formula  symmetry  system  theory  remark  result  measured
Sr2CaB6O12  R-3, rhombohedral  -  DFT-PBEsol  -  me* 0.54 m0  -
Mn2Ni4PtPd  Pmmm, orthorhombic  under biaxial strain of +0.75% in the (001) plane  HISS  -  volume per atom 14.0 A^3/atom  -
HfCuGa2  Cmcm, orthorhombic  -  r2SCAN+rVV10  doubtful: it includes the strain energy of another functional's geometry  formation energy from the elements -0.38 eV/atom  -
In5PBi4  I-4, tetragonal  at 3 GPa  DFT-HSE06  -  computed energy gap 0.00 eV  -
MnSbS2Br  C2/m, monoclinic  under biaxial strain of -1% in the (001) plane  DFT-PBEsol  -  largest on-site spin moment 4.309 μ_B; E_strain 1.408 meV atom⁻¹; average in-plane stress (σxx + σyy)/2 (tensile > 0) -0.983 GPa  -
α-NiMoO4  -  under biaxial strain of +1.6% in the (100) plane  PBEsol+DMFT  -  long-time d-shell moment in the paramagnet (maximum over sites) 1.852 μ_B; maximum instantaneous local moment of a d shell 1.900 μ_B  -
Hf4NbWN6  Amm2, orthorhombic  -  PET-OMat-S (machine-learned potential)  -  formation energy from the elements -1.38 eV/atom  -
MgGeN2  R-3m, rhombohedral  [1-100] axis strained uniaxially by +1%  PET-OMat-S+D3(BJ) (machine-learned potential)  -  E_strain 1.119 meV atom⁻¹; uniaxial stress σ (positive in tension) 3.769 GPa  -
Y2V2O7  Fd-3m  +0.75% biaxial strain in the (111) plane  DFT-PBEsol  -  N(E) within ~0.4 eV of EF 0.478 states/eV per atom; spin polarization near the Fermi level 98.02 %; largest on-site spin moment 0.841 μ_B; E_strain 1.188 meV atom⁻¹; average in-plane stress (σxx + σyy)/2 (tensile > 0) 2.428 GPa  -
W3Co2Al3  P-62m, hexagonal  under biaxial strain of -1.2% in the (11-20) plane  r2SCAN+SOC  -  N(E) within ~0.2 eV of EF 0.587 states/eV per atom; E_strain 3.580 meV atom⁻¹; average in-plane stress (σxx + σyy)/2 (tensile > 0) -3.131 GPa  -
CsCl-type TiAu  -  at 2.5 GPa  CHGNet 0.3.0 (machine-learned potential)  -  volume per atom 17.0 A^3/atom  TiAu (Pm-3m) at ambient pressure: volume = 17.23 Å³/atom (diffraction)
MnNi2  P21/m, monoclinic  -  DFT-r2SCAN  doubtful: the cell isn't fully relaxed  computed energy gap 0.00 eV  -
Sr4Au3Sb  I4/mmm, tetragonal  under biaxial strain of +2% in the (001) plane  mTASK  -  N(E) within ~0.2 eV of EF 0.427 states/eV per atom  -
Na2ZrSeO6  R-3, rhombohedral  under biaxial strain of +1% in the (0001) plane  DFT-r2SCAN  -  volume per atom 11.2 A^3/atom  -
ordered In0.5Ga0.25Al0.25N  Amm2, orthorhombic  [100] axis strained uniaxially by +1%  AK13  -  median energy of optical transitions 7.192 eV  -
Nb2RuCo3Si4  P-4m2  at 15 GPa  DFT-r2SCAN  -  volume per atom 12.4 A^3/atom  -